How well do first-principles methods describe C8H8BrNO4S (P-1)?

### Volume
| source | value | notes |
|---|---|---|
| r²SCAN+rVV10 | 10.41 Å³/atom | calculated |
| lab | 11.20 Å³/atom | 296 K, diffraction |